First-principles data

| Compound | Space group | System | Method | Calculated band-gap energy [eV] | measured |
|---|---|---|---|---|---|
| CdIn2 | Fm-3m | - | GGA-PBE | 0.0 | - |
| rhombohedral ScTlSe$_2$ | #166 | - | TASK | 1.5 | - |
| MoSi2-type OsAl$_2$ | - | under biaxial strain of +1% in the (110) plane | GW (G₀W₀@PBEsol) | 0.8 | - |
| zinc-blende ZnS | F-43m | - | GW (G₀W₀@PBE) | 3.4 | band gap 3.6 eV (sphalerite, at Γ) |
| orthorhombic ordered Zr$_{0.25}$Hf$_{0.75}$C | #47 | lattice fixed to that of ZrTa$_3$C$_4$ | GGA-PBEsol | 0.0 | - |
| 3C-silicon carbide | - | uniaxial [001] strain of -1% | GFN1-xTB (tight binding) | 1.9 | unstrained SiC (cubic, F-43m): band gap 2.39 eV (300 K) |
| chalcopyrite LiGaTe2 | I-42d | - | DFT-LDA | 1.6 | band gap 2.41 eV (chalcopyrite, single crystal, 298 K) |
| cubic rubidium sulphide | - | - | HSE06@PBE | 3.0 | - |
| rhombohedral NaN$_3$ (sodium azide) | #166 | at 3 GPa | r2SCAN meta-GGA | 4.3 | - |
| tetragonal ZrMoC | #109 | lattice fixed to that of TiMoC | r2SCAN meta-GGA | 0.0 | - |
| cubic NaI (sodium iodide) | #225 | - | GW (G₀W₀@LDA) | 5.6 | optical gap 5.6 eV (lowest absorption peak) |
| trigonal SrGaSiH | #156 | - | HSE06@PBE | 0.9 | - |
| rhombohedral ZnCu | #166 | - | WC | 0.0 | ZnCu (Pm-3m): band gap 0 eV (metallic, no gap) |
| tetragonal GeO$_2$ (germanium oxide) | #141 | - | GW (G₀W₀@PBE) | 4.6 | GeO2 (amorphous): optical gap 5.63 eV |
| rhombohedral NiCu | #166 | lattice fixed to that of PtCu | GGA-PBEsol | 0.0 | - |
| cubic PtIn$_2$ | #225 | - | PBE+SOC | 0.0 | - |
| WAs2 | C2/m | on the lattice of NbAs2 | DFT-LDA | 0.0 | - |
| alpha-lithium metaaluminate | #166 | at 4.5 GPa | HSE06@PBE | 8.6 | - |
| rhombohedral AlBP$_2$ | #160 | uniaxial [0001] strain of +1.6% | HSE06@PBE | 1.1 | - |
| tetragonal TiSiC$_2$ | #115 | under biaxial strain of -1% in the (110) plane | GGA-PBE | 0.5 | - |
| orthorhombic ordered Sn$_{0.25}$Si$_{0.75}$O$_2$ | #71 | - | GGA-PBE | 3.3 | - |
| LiAlGeO4 | I-4 | - | HSE06@PBE | 5.9 | - |
| rhombohedral ordered In$_{0.5}$Ga$_{0.5}$N | #160 | - | GGA-PBE | 0.2 | In0.5Ga0.5N (alloy, wurtzite, P63mc): band gap 1.75 eV (film, 295 K, optical absorption) |
| antifluorite sodium telluride | - | - | PBE0@PBE | 3.5 | - |